Simulation summary

PBEsol predicts that KNaO8I2 (space group R-3m) has a direction-averaged optical dielectric constant of 2.774, a static refractive index n(0) averaged over directions of 1.665 and a Δn (n_e − n_o) of -0.066.
r2SCAN gives TiWSi4 (titanium tungsten silicide) (space group Amm2) a longest W bond length in the first coordination shell of 2.680 Å.
rev-vdW-DF2 predicts that Nb2CSi (space group Pmmn) has a DOS near E_F (about ±0.2 eV) of 0.549 states/eV per atom.
PBE predicts that SrCaMoO4 (strontium calcium molybdenum oxide) (space group I4mm) (on the lattice of SrCaRuO4) has a DOS near E_F (about ±0.2 eV) of 0.328 states/eV per atom.
PET-OMat-S (machine-learned potential) predicts that TlInPAs (space group Pmm2) has a lowest zone-centre optic mode frequency (negative when imaginary) of 42.18 1/cm.
PBE predicts that rutile zinc fluoride (space group P4_2/mnm) (+1.5% uniaxial strain along [001]) has an avg. transverse strain ε_T of -0.630 %.
rSCAN gives gallium antimonide (GaSb) (space group P-6m2) a DOS near E_F (about ±0.2 eV) of 0.458 states/eV per atom and an average v_F of 11.71 10⁵ m/s.
PBE gives K3RbCr2O8 (potassium rubidium chromium oxide) (space group P-3m1) (remark: doubtful) a calculated density of 2.596 g/cm³, a mean nearest-neighbor separation of 1.962 Å, a unit-cell parameter a of 6.084 Å, a c lattice constant of 8.676 Å and an average Rb-site bond length (6 nearest neighbors) of 2.797 Å.
LDA predicts that Sr2PbTiO6 (strontium lead titanium oxide) (space group P4mm) (+4.5% shear strain between [110] and [001]) (remark: doubtful: it relaxed to a cell whose proportions differ from the given one's by over 8%) has a directionally averaged hole effective mass (harmonic mean) of 1.469 m_0, a strain energy per atom of 4.669 meV/atom and a tangential stress of 2.451 GPa.
PET-OMAD-S (machine-learned potential) gives LiMgAs (lithium magnesium arsenide) (space group Pnma) an average volume per atom of 20 Å³/atom.
r2SCAN predicts that a two-dimensional (2D) nanosheet of GeSb2Se4 (+1% uniaxial strain in its plane, at right angles to a shortest lattice vector) (remark: doubtful) has an ionization potential (IP) of 5.0 eV.
Experimentally, MnAu (phase not stated) has an ordered moment of 4.6 μB (for Mn, neutron diffraction). vdW-DF predicts that MnAu (space group Pm-3m) has a DOS near E_F (about ±0.4 eV) of 0.623 states/eV per atom and a maximum local spin moment of 4.197 Bohr magnetons.
LAK predicts that Ni3Cu3Sn2 intermetallic (space group Pm) (remark: doubtful: it includes the strain energy of another functional's geometry) has a heat of formation of 0.0 eV per atom.
PBE+D2 predicts that Mo2S2SeTe (space group P3m1) (-2% uniaxial strain along [0001]) has a strain energy per atom of 1.539 meV/atom and a σ (uniaxial, tension positive) of -1.427 GPa.
LDA predicts that SiCl3 (space group C2/m) (+2.25% shear strain between [010] and [100]) (remark: without LO-TO splitting) has a highest optical phonon frequency at Γ of 619 1/cm.
As measured, ZnS (P63mc) has a volume of 19.71 Å³/atom (8-layer polytype, diffraction). PBEsol predicts that 8H-zinc sulfide (space group P6_3mc) has an average volume per atom of 19 Å³/atom.
LDA gives Sc2InGa3N6 (space group Amm2) (remark: doubtful: it includes the strain energy of another functional's geometry) a heat of formation of -0.9 eV per atom.
r²SCAN+rVV10 gives TaMoS4 (tantalum molybdenum sulfide) (space group P-3m1) a DOS near E_F (about ±0.4 eV) of 0.304 states/eV per atom.
MACE-MPA-0+D3(BJ) (machine-learned potential) predicts that a two-dimensional (2D) nanosheet of tungsten disulfide (WS2) (+2% uniaxial strain in its plane, at right angles to a shortest lattice vector, other dimensions held) (remark: without LO-TO splitting) has a highest optical phonon frequency at Γ of 423 1/cm.
PBEsol predicts that MgZn5Te6 (magnesium zinc telluride) (space group Pmm2) has a bulk modulus K of 47 GPa.
PBEsol gives RhCu intermetallic (space group Pmma) (+1.2% uniaxial strain along [010]) a DOS near E_F (about ±0.2 eV) of 1.335 states/eV per atom, an average v_F of 2.485 10⁵ m/s, a spin polarisation of the electronic states near the Fermi level of -10.52 % and a maximum local spin moment of 0.625 Bohr magnetons.
r2SCAN predicts that a sheet of In5GaS6 (remark: doubtful) has an electron affinity (EA) of 4.3 eV.
Experimentally, Hg3S2Cl2 (I213) at ambient pressure has a volume of 25.52 Å³/atom (diffraction). PBE gives corderoite (Hg3S2Cl2) (at 1 GPa) an average volume per atom of 27 Å³/atom.
PET-OMAD-S (machine-learned potential) predicts that BaCd4La intermetallic (space group F-43m) (-1.5% uniaxial strain along [001]) has a strain energy per atom of 0.979 meV/atom and a σ (uniaxial, tension positive) of -0.799 GPa.
PBE gives Al3BP2As2 (space group Pmm2) a lowest zone-centre optic mode frequency (negative when imaginary) of 76.42 1/cm.
PBE predicts that PdNiGaAl intermetallic (space group P4mm) has an average volume per atom of 14 Å³/atom.
LAK gives Sn2ZrTiO6 (tin zirconium titanium oxide) (space group R3m) (remark: doubtful) an electron band mass of 1.47 m_0.
In the lab, unstrained BaTe (cubic, Fm-3m) shows a refractive index of 2.44 (at 589 nm, 298 K). In the lab, unstrained BaTe (rock-salt, Fm-3m) shows an electronic permittivity of 5.66. PBEsol gives rocksalt barium telluride (space group Fm-3m) (+1.2% uniaxial strain along [001]) a lowest zone-centre optic mode frequency (negative when imaginary) of 86.39 1/cm, a direction-averaged optical dielectric constant of 6.264 and a static refractive index n(0) averaged over directions of 2.503.
PBE+D3(BJ) gives Ga4TeSe3 (space group P3m1) (-2.25% uniaxial strain along [1-100], other dimensions held) a mean nearest-neighbor separation of 2.480 Å, a shortest Ga–neighbor distance in the first coordination shell of 2.439 Å and a longest Ga bond length in the first coordination shell of 2.612 Å.
PET-MAD-S 1.6 (machine-learned potential) gives PbSnAs2 (lead tin arsenide) (space group P-6m2) an average volume per atom of 30 Å³/atom.
PBEsol predicts that zinc metasilicate (ZnSiO3) (space group Cm) (-2% biaxial strain in the (001) plane) has a strain energy per atom of 8.023 meV/atom and a mean in-plane stress (negative in compression) of -6.254 GPa.
Measurements on SiO2 (P3221) find a volume of 12.54 Å³/atom (diffraction). PET-MAD-S 1.6 (machine-learned potential) predicts that low quartz (silica) has an average volume per atom of 13 Å³/atom.